DFT results

Within PBE0, MnBa₂TeO₆ (Fm3̄m) (+0.75% biaxial strain in the (001) plane) (remark: not the ground state) is found to have a largest local spin magnetic moment μ_spin of 4.422 μ_B, an elastic strain energy of 0.916 meV/atom and an avg. in-plane stress (+ = tension) of 1.386 GPa. Experiment gives unstrained MnBa2TeO6 (Fm-3m) an ordered moment of 4.34 μB (for Mn, 2.1 K, neutron powder diffraction).
Hg₃MgO₄ (I4/mmm) was studied in DFT-r2SCAN, where its density equals 10.54 g/cm^3, its nearest-neighbor distance averaged over all atoms equals 2.213 angstrom, its a-axis length equals 4.561 angstrom, its c equals 10.45 angstrom and its mean bond length between the Hg site and its 6 nearest neighbours equals 2.483 angstrom.
Within HISS, ZnSr₂Mg (Fm3̄m) is found to have a lowest q = 0 optical phonon frequency ν_opt (minus sign if imaginary) of 57.46 cm^-1.
Within DFT-PBEsol, Cu₂K₂SSe (Amm2) (remark: doubtful) is found to have a hole conductivity effective mass (directional harmonic mean) of 0.519 mₑ.
SnPt₂Zr₂Si (R3m) was studied in HSEsol, where its calculated lowest direct bandgap equals 1.832 eV.
ScAlN2 (Pmmn) was studied in DFT-PBEsol, where its lowest q = 0 optical phonon frequency ν_opt (minus sign if imaginary) equals 178.4 cm^-1, its average lattice thermal conductivity at 300 K equals 14.36 W/m-K and its lattice thermal conductivity (κ_xx + κ_yy + κ_zz)/3 at 300 K with one isotope per element equals 14.36 W/m-K.
Within DFT-r2SCAN, CuHg2BS4 (I-4) (+1.5% uniaxial strain along [100]) is found to have a calculated band gap E_g of 0.4 eV.
BP (P-6m2) (-2% uniaxial strain along [1-100]) was studied in r2SCAN+rVV10, where its cell volume per atom equals 16 A^3/atom. Experimentally, unstrained BP (F-43m) has a volume of 11.77 Å³/atom (diffraction).
Within DFT (LDA), Cu₃Zn₂Ge (R3̄m) is found to have a N(E) within ~0.2 eV of E_F of 0.264 states/eV per atom.
Within DFT-HSE06, IrKRbCsBr₆ (F4̄3m) is found to have a heat of formation of -1.4 eV per atom.
Within DFT-PBEsol, Al₄InP₅ (I4̄m2) is found to have an incompressibility of 83 GPa.
Within PET-MAD-S 1.6 (machine-learned potential), AlRbTe₂ (I4/mcm) is found to have an elastic stiffness constant C44 of 10.82 GPa, a Poisson's ratio (Voigt–Reuss–Hill average) of 0.251, an isotropic aggregate V_P of 2.856 km/s, a polycrystalline shear wave velocity of 1.648 km/s and an elastic Debye temperature θ_D of 167.1 K.
Within DFT-r2SCAN, BaPtAl3 (I4mm) is found to have a calculated band gap E_g of 0.0 eV.
TiZrHfSe₆ (P312) (at 1 GPa) was studied in vdW-DF-cx, where its cell volume per atom equals 23 A^3/atom.
Pb4Cd2Se5Te (P-3m1) (+0.75% biaxial strain in the (0001) plane) was studied in PET-MAD-S 1.6 (machine-learned potential) (remark: without LO-TO splitting), where its highest-frequency Γ mode without LO–TO splitting equals 152 cm^-1.
LaCl2I (R-3m) was studied in DFT-r2SCAN (remark: doubtful: it includes the strain energy of another functional's geometry), where its heat of formation equals -2.4 eV per atom.
Within PBEsol+SOC, IrCuK₂H₆ (P3̄m1) is found to have an incompressibility of 27 GPa.
CsAuF6 (R-3) was studied in DFT-r2SCAN, where its lowest q = 0 optical phonon frequency ν_opt (minus sign if imaginary) equals 64.55 cm^-1, its ε_∞ (isotropic average) equals 2.435, its directionally averaged long-wavelength refractive index equals 1.560 and its optical birefringence (extraordinary minus ordinary) equals 0.015.
Co₂RhNb (P4/mmm) was studied in DFT-PBEsol, where its N(E) within ~0.2 eV of E_F equals 0.858 states/eV per atom, its average Fermi velocity equals 3.150 10⁵ m/s, its shear modulus (VRH average) equals 149.8 GPa, its E_VRH equals 378.7 GPa, its elastic stiffness constant C11 equals 416.6 GPa and its elastic stiffness constant C12 equals 206.1 GPa.
Mo₂ZrHfSi₂ (Cm) (on the lattice of HfZrTa2Si2) was studied in DFT-HSE06, where its calculated band gap E_g equals 0.0 eV.
Within evGW@r2SCAN, InPS₃Se (P1) (+3% uniaxial strain along [001]) is found to have a calculated band gap E_g of 3.8 eV.
α-Sn (Fd-3m) was studied in rSCAN, where its N(E) within ~0.2 eV of E_F equals 0.032 states/eV per atom.
CuTi₃N (P6₃/mmc) (on the lattice of Ti3AuN) was studied in DFT-HSE06, where its N(E) within ~0.2 eV of E_F equals 0.522 states/eV per atom.
Within PET-OMat-S+D3(BJ) (machine-learned potential), Sc₂SbAsO₆ (R3m) (-1.6% biaxial strain in the (10-10) plane) is found to have a cell volume per atom of 14 A^3/atom.
SrSiN₂ (I4̄2d) was studied in DFT-r2SCAN, where its cell volume per atom equals 13 A^3/atom. Experiment gives SrSiN2 (P21/c) a volume of 13.71 Å³/atom (150 K, diffraction).
HfSn₂GeN₄ (Cm) (+3% uniaxial strain along [010], other dimensions held) was studied in DFT-r2SCAN, where its nearest-neighbor distance averaged over all atoms equals 1.984 angstrom, its minimum first-shell coordination distance d_min of Ge equals 1.832 angstrom and its distance from Ge to its farthest first-shell neighbor equals 1.915 angstrom.
NiTe (R-3m) was studied in r2SCAN+SOC, where its N(E) within ~0.2 eV of E_F equals 0.521 states/eV per atom and its average Fermi velocity equals 6.164 10⁵ m/s.
Pr₂LiSe₃H (Immm) was studied in DFT-HSE06 (remark: doubtful), where its calculated band gap E_g equals 1.0 eV.
Within DFT-r2SCAN, Cu₃S₂Se (R3m) is found to have a density of 5.088 g/cm^3, a nearest-neighbor distance averaged over all atoms of 2.247 angstrom, an a-axis length of 3.657 angstrom, a c of 28.21 angstrom and a mean bond length between the Cu site and its 4 nearest neighbours of 2.281 angstrom.
W₃TaN₄ (Amm2) was studied in PET-OMAD-S (machine-learned potential), where its lowest q = 0 optical phonon frequency ν_opt (minus sign if imaginary) equals 117.9 cm^-1.
Within DFT-r2SCAN, AlInMgO₄ (R3m) (+2% uniaxial strain along [0001], other dimensions held) is found to have a nearest-neighbor distance averaged over all atoms of 1.957 angstrom, a minimum first-shell coordination distance d_min of O of 1.879 angstrom and a distance from O to its farthest first-shell neighbor of 2.191 angstrom.
Within rev-vdW-DF2, SnInZnBa (R3m) is found to have a N(E) within ~0.2 eV of E_F of 0.462 states/eV per atom and an average Fermi velocity of 5.458 10⁵ m/s.